Computed values

When monoclinic Ga₃Al₃N₅Sb (Cm, No. 8) is calculated with WC (remark: doubtful), the density of electronic states g(E) within roughly 0.4 eV on either side of the Fermi level is 0.119 states/eV per atom. When tetragonal VTaO₄ (I4̄m2, No. 119) ((110) biaxial strain, ε = -1%) is calculated with GGA-PBE, the density of electronic states g(E) within roughly 0.2 eV on either side of the Fermi level is 0.408 states/eV per atom, the spin polarisation near the Fermi level is 90.40 % and the highest spin magnetic moment among all atomic sites is 2.032 μB. We ran LDA on rhombohedral ordered Sc₀.₇₅In₀.₂₅N (R3̄m, No. 166) and found that its computed direct gap E_g,dir is 1.548 eV. We ran MACE-MPA-0 (machine-learned potential) on LiNbO3-type magnesium metasilicate (+1.5% axial strain in the [0001] direction) and found that its V/N is 9 Å³ per atom. Experimentally, unstrained MgSiO3 (Pbca) has a volume of 10.41 Å³/atom (diffraction). When hexagonal HfNb₃C₂N₂ (P6̄m2, No. 187) is calculated with MACE-MPA-0 (machine-learned potential), the elastic stiffness constant C44 is 129.4 GPa. When orthorhombic AlNbO₄ (aluminum niobate) (Pbcn, No. 60) ((001) biaxial strain, ε = +1.2%) is calculated with GGA-PBEsol, the wavenumber of the lowest-lying optical phonon at the Brillouin zone centre (negative if imaginary) is 91.99 cm-1, the mean clamped-ion dielectric constant is 5.534 and the static refractive index n(0) averaged over directions is 2.352. When rhombohedral CdBe₃SSe₃ (R3m, No. 160) is calculated with LDA, the orientationally averaged effective hole mass (harmonic average) is 0.468 m0, the modulus of rigidity (Hill average) is 37.72 GPa, the VRH-averaged elastic modulus E is 97.56 GPa, the elastic stiffness constant C11 is 131.9 GPa and the elastic stiffness constant C12 is 50.38 GPa. When In4Ga3N3Sb4 (Cm) (at 1.5 GPa) is calculated with LDA, the V/N is 22 Å³ per atom. When tetragonal ordered SrZr₀.₅Ti₀.₅O₃ (I4/m, No. 87) is calculated with GGA-PBE, the computed direct gap E_g,dir is 2.557 eV. We ran GGA-PBE on a sheet of ZrSnS2Se2 and found that its a-axis lattice constant is 3.749 Å, its lattice constant b is 6.653 Å, its avg. NN distance r_NN is 2.632 Å, its geometric thickness (center to center of the outermost atoms) is 3.232 Å, its distance from zirconium to the closest atom in its first coordination shell is 2.572 Å and its d_max from Zr to its first coordination shell is 2.776 Å. We ran GGA-PBE on δ-niobium nitride (under 8 GPa) and found that its density of electronic states g(E) within roughly 0.2 eV on either side of the Fermi level is 0.445 states/eV per atom and its average Fermi velocity is 8.633 10⁵ m/s. We ran r²SCAN on monoclinic ordered HgTe₀.₅S₀.₅ (Cm, No. 8) (remark: doubtful) and found that its avg. NN distance r_NN is 2.640 Å and its lattice constant b is 13.20 Å. When h-scandium nitride is calculated with GGA-PBEsol, the V/N is 13 Å³ per atom. Measurements on ScN (Fm-3m) find a volume of 11.39 Å³/atom (diffraction). We ran PBE+D3(BJ) on monoclinic TaPtS₄ (P2/m, No. 10) and found that its V/N is 19 Å³ per atom. When trigonal CaAl₂Si₂ (P3̄m1, No. 164) is calculated with GGA-PBE, the density of electronic states g(E) within roughly 0.2 eV on either side of the Fermi level is 0.131 states/eV per atom. When rhombohedral ordered Mg₀.₅Zn₀.₅O (R3m, No. 160) is calculated with rigid-ion Morse (force field), the modulus of rigidity (Hill average) is 33.74 GPa, the VRH-averaged elastic modulus E is 93.45 GPa, the elastic stiffness constant C11 is 203.1 GPa, the elastic stiffness constant C12 is 110.2 GPa, the elastic stiffness constant C13 is 93.14 GPa and the elastic stiffness constant C33 is 219.8 GPa.